[r²SCAN] In7GaAs8 [No. 35], neutral Ga on the As site (site 1 of 4), simulation box of 32 atoms: average nearest-neighbor outward relaxation at the defect site = -0.037 Å, displacement d_max of the most displaced host atom = 0.062 Å
[MACE-MPA-0 (machine-learned potential)] CaRhPtGa2 [No. 129]: elastic stiffness c44 = 25.98 GPa, Poisson's ratio ν_H in the Hill approximation = 0.369, aggregate compressional wave velocity V_P = 3.735 km/s, speed of sound (shear waves, polycrystal) = 1.701 km/s, elastic Debye temperature θ_D = 214.2 K
[r²SCAN] CoPt2Ni2 [No. 107], neutral Pt vacancy defect (next to 4 Co, 4 Ni and 4 Pt), pure-element reservoirs, 25-atom supercell: formation enthalpy = 1.76 eV
[r2SCAN-L] Y2IrRh3Ge4 [No. 115], neutral Ir interstitial, simulation box of 30 atoms: density of electronic states g(E) within roughly 0.4 eV on either side of the Fermi level = 0.441 states/eV per atom
[SevenNet-0 (machine-learned potential)] Sc3HfTi4N8 [No. 12]: enthalpy of formation = -1.86 eV/atom
[r2SCAN+D3(BJ)-ATM+SOC] Mg4Rh5Ge (110) surface [No. 123], 8.6 Å thin film: work function Φ = 4.38 eV
[GGA-PBEsol] MgCd2SSe2 (11-20) surface [No. 156], 7.8 Å thin film: mean nearest-neighbour (NN) spacing = 2.515 Å, slab thickness between the outermost nuclei = 7.139 Å, shortest interatomic distance d_min = 2.406 Å
[r²SCAN] NbPdCu4 [No. 216], Nb-site Mo, substituted fraction x = 1/4: substitution energy E_sub = 1.51 eV
[DFT-LDA] PtTe (101) surface [No. 131], 13.6 Å thin film: calculated band gap = 0.00 eV [lab value: bulk PtTe (R-3m): band gap 0 eV (a metal, no gap)]
[MS1] SrAuP (11-20) surface [No. 187], 4.3 Å thin film: calculated band gap = 0.50 eV
[HSE] AgGe2As3 (010) surface [No. 9], 18.3 Å thin film: calculated direct gap E_g,dir = 0.189 eV
[r2SCAN+rVV10] InSiS3 [C2/m], sheet, 1 layer: electron effective mass = 0.52 m_e
[r²SCAN] Nb3Ir [Pm-3n], Cu substituting for Nb, 1 in 24: density of electronic states g(E) within roughly 0.4 eV on either side of the Fermi level = 0.679 states/eV per atom
[GGA-PBEsol] TeSO4 [Ima2] (remark: doubtful: two programs disagree under PBEsol): directionally averaged hole effective mass (harmonic mean) = 2.765 m_e
[r2SCAN+D3(BJ)-ATM] AuO [No. 88], O-site S, substituted fraction x = 1/16 (remark: doubtful: it includes the strain energy of another functional's geometry): substitution energy E_sub = 0.13 eV
[GAM] BaSrAl4O8 [P1]: bulk modulus B_0 = 84 GPa
[HSE] Zr2Ti2N3 [C2/m], (001) surface, 5.1 Å film (remark: doubtful: it includes the strain energy of another functional's geometry): specific surface energy = 2.16 J/m²
[mBEEF] LaSc2Al3 [No. 123]: density of electronic states g(E) within roughly 0.2 eV on either side of the Fermi level = 0.475 states/eV per atom
[rev-vdW-DF2] Nb2W2S3Se5 [Pm], P substituting for Se (site 1 of 5), 1 in 10: density of electronic states g(E) within roughly 0.4 eV on either side of the Fermi level = 0.465 states/eV per atom
[r2SCAN+SOC] CaSn2 [No. 166]: enthalpy of formation = -0.53 eV/atom
[HSE] Sr3Mg3Ga8 [No. 12], neutral Sr vacancy defect (site 1 of 2), pure-element reservoirs, 28-atom supercell (remark: doubtful: it includes the strain energy of another functional's geometry): formation enthalpy = 2.79 eV
[HSEsol] RbNiBr3 [P63/mmc], (11-20) surface, 10.9 Å film (remark: not the ground state): highest spin magnetic moment among all atomic sites = 1.631 μ_B
[rev-vdW-DF2] Hf3S3Se2Te [No. 8]: density of electronic states g(E) within roughly 0.2 eV on either side of the Fermi level = 0.126 states/eV per atom
[SOGGA] Sc2Sb [P4/nmm], (101) surface, 7.3 Å film: density of electronic states g(E) within roughly 0.2 eV on either side of the Fermi level = 1.183 states/eV per atom